Calculated properties

crystal	symmetry	case	functional	remark	result	measured
MgY₂N	P6₃/mmc	-	LDA	-	near-Fermi-level density of states (DOS, window half-width ≈ 0.2 eV) 1.065 states/eV per atom	-
LiGeN	P6₃mc	-	PBEsol	-	formation energy per atom -0.4 eV per atom	-
Na₂ScSbTe₄	P2/m	-	MS0	-	average volume per atom 30 Å3/atom	-
HgBe₄SSe₄	R3m	-	SOGGA	-	average volume per atom 18 Å3/atom	-
LaSiAl₃	I4mm	-	PBEsol	-	near-Fermi-level density of states (DOS, window half-width ≈ 0.2 eV) 0.425 states/eV per atom; isotropic shear modulus μ (Hill approximation) 31.00 GPa; Hill-averaged Young's modulus 82.45 GPa; elastic modulus C11 107.7 GPa; elastic modulus C12 66.88 GPa; elastic modulus C13 60.60 GPa	-
Ga₂SbS₄	I4/m	+2.4% biaxial strain in the (001) plane, other dimensions held	HSE06	without LO-TO splitting	ω_max(Γ) 394 1/cm	-
NiAs-type PtSn	P6₃/mmc	-	SG4	-	average volume per atom 20 Å3/atom	volume = 19.81 Å³/atom (diffraction)
bromellite (BeO)	-	+5.4% shear strain between [0001] and [1-100]	r²SCAN	-	mean nearest-neighbour distance 1.632 Å; distance from beryllium to the closest atom in its first coordination shell 1.629 Å; distance from Be to its farthest first-shell neighbor 1.667 Å	-
fcc Ti	-	-	PBEsol	-	bulk modulus B 114 GPa	Ti (P63/mmc): bulk modulus = 107.7 GPa (293 K)
MnAu₅	P6̄2m	+6.75% shear strain between [0001] and [1-100]	r²SCAN	without LO-TO splitting	ω_max(Γ) 170 1/cm	-
TaAsO5	P4/nmm	-3.6% uniaxial strain along [110]	r²SCAN	without LO-TO splitting	ω_max(Γ) 1038 1/cm	-
Mg5S3Se2	Cm	+2.4% biaxial strain in the (001) plane	LDA	-	strain energy per atom 4.873 meV/atom; mean in-plane stress σ∥ (positive = tensile) 1.390 GPa	-